mercury dibromide (HgBr2) (Cmc21) (at a pressure of 3 GPa) was studied in DFT (r2SCAN), where its calculated minimum direct band gap equals 2.093 eV. In experiments on HgBr2 (Cmc21) at ambient pressure, the band gap is 3.3 eV.
Bi2CN2O2 (P-3m1) was studied in BEEF-vdW, where its calculated minimum direct band gap equals 2.382 eV.
Within WC, KVSe2 (P63/mmc) (same cell size and shape as KNbSe2) is found to have a calculated minimum direct band gap of 0.521 eV.
Within GW (G0W0 from PBEsol), B1 rubidium fluoride (+2% strain along the [110] axis, no transverse cell relaxation) is found to have a calculated minimum direct band gap of 9.064 eV. In the lab, unstrained RbF (Fm-3m) shows a band gap of 10.4 eV.
Within hybrid DFT (HSE06), Rb2PbCd2Se4 (C2/m) (at a pressure of 2 GPa) is found to have a calculated minimum direct band gap of 2.542 eV and a median of the energy distribution of optical transitions of 5.323 eV.
C2H6O6 (P21/c) was studied in DD-RSH-CAM, where its calculated minimum direct band gap equals 8.534 eV.
alpha-cristobalite germanium(IV) oxide (P41212) (uniaxial [100] strain of -2%) was studied in DD-RSH-CAM, where its calculated minimum direct band gap equals 8.248 eV. In experiments on unstrained GeO2 (rutile, P42/mnm), the band gap is 4.68 eV (10 K, optical absorption).
C14H24Pb2 (C2/m) was studied in HISS, where its calculated minimum direct band gap equals 5.997 eV.
Within hybrid DFT (HSE06), Mg3N2 (P-3m1) is found to have a calculated minimum direct band gap of 2.835 eV. Experiment gives Mg3N2 (anti-bixbyite, Ia-3) a band gap of 2.8 eV.
In3Al2AsSb4 (Imm2) was studied in r2SCAN+D3(BJ), where its calculated minimum direct band gap equals 0.612 eV.
Zn2HfZrN4 (P2/m) was studied in hybrid DFT (HSE06), where its calculated minimum direct band gap equals 2.950 eV, its Hill-averaged shear modulus GH equals 61.94 GPa, its Young's modulus (Voigt–Reuss–Hill average) equals 169.0 GPa, its νH equals 0.364, its polycrystalline P-wave velocity equals 5.861 km/s and its speed of sound (shear waves, polycrystal) equals 2.708 km/s.
Within hybrid DFT (HSE06), tungstia (WO3) (P-421m) (uniaxial [001] strain of -1.6%) is found to have a calculated minimum direct band gap of 2.724 eV. When unstrained WO3 (P21/c) is measured, the smallest direct gap is 3.5 eV (direct optical gap, photoelectrochemical).
Within hybrid DFT (HSE06), LuNbSe4 (C2/c) (-0.5% biaxial strain in the (001) plane) is found to have a calculated minimum direct band gap of 0.619 eV.
Within vdW-DF3-opt1, CH4N2O (P-421m) (at a pressure of 3 GPa) is found to have a calculated minimum direct band gap of 5.151 eV. Experiment gives CH4N2O (P-421m) at ambient pressure an optical gap of 6.18 eV (optical data).
Within hybrid DFT (HSE06), HgPbS2 (P-4m2) is found to have a calculated minimum direct band gap of 1.645 eV.
boron monoselenide (BSe) (R-3m) (at a pressure of 4 GPa) was studied in HSE06+D3, where its calculated minimum direct band gap equals 3.841 eV and its directional harmonic mean hole mass ⟨1/mh*⟩⁻¹ equals 0.435 m_e.
Within DFT (r2SCAN), SnHg2Be3Se6 (C2) is found to have a calculated minimum direct band gap of 1.286 eV.
yttrium(III) fluoride (YF3) (P63/mmc) (same cell size and shape as PuF3) was studied in PBE0-1/3, where its calculated minimum direct band gap equals 11.19 eV.
Within HSE06+D3(BJ), C14H12N2S4 (P-1) (at 8 GPa) is found to have a calculated minimum direct band gap of 1.256 eV.
Within HLE17, HgPbSSe (P2/m) (at a pressure of 3 GPa) is found to have a calculated minimum direct band gap of 0.517 eV.
Within DFT-PBEsol, MgCe2FeO6 (C2/m) (at a pressure of 6 GPa) is found to have a calculated minimum direct band gap of 0.293 eV.
Within HLE16, MgZnHg4S6 (Cm) (on the lattice of MgZnHg4Se6) is found to have a calculated minimum direct band gap of 1.158 eV.
Ca3Mg6BiSb2As3 (P31m) was studied in GW (G0W0 from r2SCAN), where its calculated minimum direct band gap equals 1.950 eV.
Within hybrid DFT (HSE06), CsNbN2 (Fd-3m) is found to have a calculated minimum direct band gap of 2.619 eV and a median of the energy distribution of optical transitions of 5.827 eV.